First-principles data

r2SCAN gives Ba2InRuO6 (Fm-3m, No. 225) a volume of 14 A^3/atom. As measured, Ba2InRuO6 (P-3m1) has a volume of 14.34 Å³/atom (diffraction). r2SCAN+rVV10 gives Ba2PtAuAs2 (P-6m2, No. 187) a volume of 26 A^3/atom. r2SCAN predicts that La14AlBi (P4/mmm) has a volume of 35 A^3/atom. r2SCAN+U gives CaNpVO6 (P21/c) a volume of 14 A^3/atom. r2SCAN predicts that Cu2AuGaS4 (I-42m, No. 121) has a volume of 19 A^3/atom. r2SCAN gives Sc8C3O3N (R-3m, No. 166) a volume of 13 A^3/atom. r2SCAN+rVV10 predicts that NH4Mg(HSO4)(SO4)·2H2O (P-1, No. 2) has a volume of 9 A^3/atom. r2SCAN+rVV10 predicts that RbPBr3 (P-1, No. 2) has a volume of 34 A^3/atom. r2SCAN predicts that Pd3Bi2Se2 (I213, No. 199) has a volume of 22 A^3/atom. r2SCAN+rVV10 predicts that In4SnS4 (Pa-3, No. 205) has a volume of 27 A^3/atom. r2SCAN predicts that La6In5Sn (Immm, No. 71) has a volume of 31 A^3/atom. r2SCAN gives TbTiGe (P4/nmm, No. 129) a volume of 21 A^3/atom. Measurements on it find a volume of 20.76 Å³/atom (diffraction). r2SCAN gives Mg3Ga4 (Immm, No. 71) a volume of 18 A^3/atom. r2SCAN+rVV10 predicts that C10H13CuN3O7 (P-1, No. 2) has a volume of 9 A^3/atom. r2SCAN predicts that Hf6Fe5Zn (Immm) has a volume of 16 A^3/atom. r2SCAN+rVV10 predicts that CaYbAg2Bi2 (P3m1) has a volume of 26 A^3/atom.